Calculated properties

compound, space group, system, theory, remark, volume [Å³ per atom], experimental value
SrCuAs, "P4/nmm, #129", -, MS-B86bl, -, 22, -
Ge2STe, R3m, +1.5% biaxial strain in the (0001) plane, MACE-MPA-0 (machine-learned potential), -, 25, -
AgAu8In3, R3m, -, DFT (PBEsol), -, 19, -
Ge2Sn2STe3, "P4/mmm, #123", -, DFT (r2SCAN), -, 28, -
PbMgF4, Cmcm, -, vdW-DF2, -, 15, -
palladium silicide, "P-62m, #189", "(11-20) biaxial strain, ε = -1%", PET-OMAD-S (machine-learned potential), -, 14, unstrained Pd2Si (P-62m): volume = 13.94 Å³/atom (diffraction)
Co3Zn2, "P4/mmm, #123", -, MACE-MPA-0 (machine-learned potential), -, 12, -
Sr10N4SeS3, "P1, #1", -, PET-OMAD-S (machine-learned potential), -, 25, -
NiPd7B4, "Cm, #8", -, DFT (r2SCAN), -, 12, -
Cd6S2Se3Te, "Pm, #6", +0.8% strain applied along the [001] axis, DFT (r2SCAN), -, 29, -
Cd4GeSiO8, P2/m, +1.6% biaxial strain in the (010) plane, rev-vdW-DF2, -, 12, -
CdHgZn8Se6Te4, C2, -, DFT (PBEsol), -, 26, -
YPd2Zn3, "P6/mmm, #191", -, hybrid DFT (HSE06), -, 17, -
lead(II) oxide, "P63mc, #186", -, rev-vdW-DF2, -, 22, "PbO (P4/nmm): volume = 19.67 Å³/atom (182 K, diffraction)"
Ta3Nb2C5, "Immm, #71", "(010) biaxial strain, ε = +0.75%", DFT (PBEsol), -, 11, -
15R-silicon carbide, -, -1.6% strain applied along the [1-100] axis, GFN1-xTB (tight binding), -, 11, unstrained SiC (P3m1): volume = 10.35 Å³/atom (diffraction)
La4Ni4Ge2AsP, "Imm2, #44", +1.6% strain applied along the [010] axis, PET-MAD-S 1.6 (machine-learned potential), -, 21, -
L12 FePt3, -, +0.8% strain applied along the [111] axis, DFT (PBEsol), not the ground state, 14, unstrained FePt3 (Pm-3m): volume = 14.42 Å³/atom (diffraction)
Mg2YTaO6, "R3, #146", -, DFT (r2SCAN), -, 12, -
CaMgPb2P4, I-42m, -, MACE-MPA-0 (machine-learned potential), -, 29, -
L12 VPt3, -, -, DFT (PBEsol), -, 14, volume = 14.59 Å³/atom (diffraction)
CsPtF6, R-3m, -, DFT (PBEsol), -, 18, -
moganite (silica), "C2/c, #15", +3% strain applied along the [100] axis, non-SCC DFTB (tight binding), -, 13, "unstrained SiO2 (C2/c): volume = 12.67 Å³/atom (298 K, diffraction)"
V6WFe, "P4/mmm, #123", -, DFT (PBEsol), -, 13, -
La5Cu4Al, "P4/mmm, #123", -, PET-OMat-S (machine-learned potential), -, 25, -
AuAg2InSn4, P-3m1, -, hybrid DFT (HSE06), -, 25, -
W2MoSe4Te2, P3m1, -, rev-vdW-DF2, -, 23, -
BaMnNiP2, "I-4m2, #119", -, DFT (PBEsol), -, 17, -
AgInPb5, P4/mmm, -, DFT (PBEsol), -, 29, -
MgCd2Zn2O5, "Cm, #8", -, DFT (r2SCAN), -, 13, -
RuIr, P-3m1, -, vdW-DF, -, 15, -
cubic SRO, "Pm-3m, #221", -, MACE-MPA-0 (machine-learned potential), -, 13, SrRuO3 (Pnma): volume = 12.08 Å³/atom (diffraction)